Calculated properties

Crystal; Space group; System; Functional; Result; observed
rhombohedral MoPF₆; R3̄; -; PBEsol; average volume per atom 14 Å3/atom; -
tetragonal Mn₃CoGa₄; P4/mmm; -; MACE-MPA-0 (machine-learned potential); average volume per atom 13 Å3/atom; -
SnS; P21/m; -2% biaxial strain in the (001) plane; PBEsol; calculated energy band gap 0.0 eV; unstrained SnS (alpha-SnS, orthorhombic Pnma): band gap 1.05 eV
monoclinic ordered AgCdIn₀.₅Ga₀.₅; Pm; (001) plane strained biaxially by +3.6%; PBEsol+D3(BJ); electronic DOS in a window of about ±0.2 eV centered on the Fermi energy 0.343 states/eV per atom; -